First-principles data

With EAM (force field), we obtain for W₅Ti [Cmmm, no. 65] a V/N of 16.1 Å³ per atom.
With PBE, we obtain for WTaO₄ [Cmmm, no. 65] (ε_biax = +1% in the (001) plane) a V/N of 11.8 Å³ per atom.
With PBEsol, we obtain for TaVO5 [I4mm] a V/N of 16.9 Å³ per atom. Experiment gives TaVO5 (Pnma) a volume of 16.19 Å³/atom (diffraction).
With r2SCAN, we obtain for Mo₂WC₃ [P6̄m2, no. 187] (-1% uniaxial strain parallel to [11̄00]) a V/N of 10.3 Å³ per atom.
Calculations on Ti₂CO [P6̄m2, no. 187] with PBE yield a V/N of 10.5 Å³ per atom.
With PBEsol, we obtain for AuCdP₃ [C2/m, no. 12] (ε_biax = -1% in the (010) plane) a V/N of 19.5 Å³ per atom.
With PBE+U, we obtain for Pt₃Eu₂Si₅ [Ibam, no. 72] a V/N of 18.1 Å³ per atom. Measurements on Pt3Eu2Si5 (Ibam) find a volume of 17.51 Å³/atom (293 K, diffraction).
With r2SCAN, we obtain for ordered Mg₀.₅Cd₀.₅Se [P3m1, no. 156] a V/N of 27.5 Å³ per atom.
Calculations on B2 RhAl [Pm-3m] with PBE yield a V/N of 13.5 Å³ per atom.
Calculations on Zn3Bi2 [Pn-3m] with MACE-MPA-0 (machine-learned potential) yield a V/N of 28.3 Å³ per atom.
With PBEsol+U, we obtain for Ti₂PbCaO₆ [P4/mmm, no. 123] (8 GPa) a V/N of 11.5 Å³ per atom.
Calculations on AgCuNiSn [R3m] (at 5 GPa) with MACE-MPA-0 (machine-learned potential) yield a V/N of 15.0 Å³ per atom.
Calculations on Fe3Pd [C2/m] with EAM (force field) yield a V/N of 12.6 Å³ per atom. As measured, Fe3Pd (Pm-3m) has a volume of 13.91 Å³/atom (diffraction).
With LAK, we obtain for NbP [I4₁md, no. 109] a V/N of 16.6 Å³ per atom.
Calculations on Ge₂SbInTe₅ [P3m1, no. 156] with rVV10 yield a V/N of 31.5 Å³ per atom.
With SevenNet-l3i5 (machine-learned potential), we obtain for ordered PbZr₀.₅Ti₀.₅O₃ [Amm2, no. 38] a V/N of 14.5 Å³ per atom.